DFT results

Q: What does DFT (PBEsol) give for GeLi₂MgTe₄ (space group No. 82)?
A: The lattice constant a is 6.413 Å, the lattice constant c is 11.95 Å, the density is 4.197 g/cm³ and the mean distance to the nearest neighbour is 2.658 Å.

Task: estimate the DFT (PBEsol) result for CLiNi₃ (space group No. 221).
Answer: density of states within about 0.2 eV of the Fermi level 0.903 states/eV per atom, spin polarisation near the Fermi level 15.51 %, shear modulus (Hill average) 54.96 GPa, Young's modulus (Hill average) 149.7 GPa, elastic constant C11 354.3 GPa and elastic constant C12 93.92 GPa

Task: estimate the rev-vdW-DF2 result for Au3InSn3 (space group R-3).
Answer: density of states within about 0.4 eV of the Fermi level 0.423 states/eV per atom

Q: What does DFT (PBEsol) give for RuPt2PdSi4 (space group Pm)?
A: The density of states within about 0.2 eV of the Fermi level is 0.270 states/eV per atom.

Task: estimate the DFT (PBEsol) result for LaHfNbO6 (space group P312).
Answer: static dielectric constant 28.0

Q: What does HSE06 hybrid DFT give for Cl₂HgSSb₂Se (space group No. 8) (under biaxial strain of +2% in the (100) plane)?
A: The lattice constant a is 14.84 Å, the lattice constant b is 4.001 Å, the lattice constant c is 7.852 Å, the density is 4.683 g/cm³, the mean distance to the nearest neighbour is 2.752 Å and the shortest distance from Hg to its first shell of neighbours is 3.602 Å.

Task: estimate the HSE06 hybrid DFT result for AlCuSe₃Zn (space group No. 8).
Answer: mean distance from the Zn site to its 4 nearest neighbours 2.467 Å

Q: What does HSE06 hybrid DFT give for KS₂Sc (space group No. 194)?
A: The volume is 23.0 Å³ per atom.
Experimentally, KS2Sc (R-3m) has a volume of 22.76 Å³/atom (292 K, diffraction).

Q: What does DFT (PBEsol) give for Hf₂N₂Se (space group No. 71) (remark: doubtful)?
A: The electron effective mass is 0.40 electron masses.

Q: What does r2SCAN meta-GGA give for Gd₃OZn (space group No. 166)?
A: The formation energy is -1.30 eV per atom.

Task: estimate the WC result for CdPb₂S₄Sn (space group No. 99) (under biaxial strain of +1.5% in the (001) plane).
Answer: volume 24.6 Å³ per atom

Task: estimate the r2SCAN meta-GGA result for RuCuAl (space group Imma) (+0.5% uniaxial strain along [001]).
Answer: lattice constant a 4.637 Å, lattice constant b 5.011 Å, lattice constant c 6.681 Å, density 8.197 g/cm³, mean distance to the nearest neighbour 2.485 Å and shortest distance from Ru to its first shell of neighbours 2.748 Å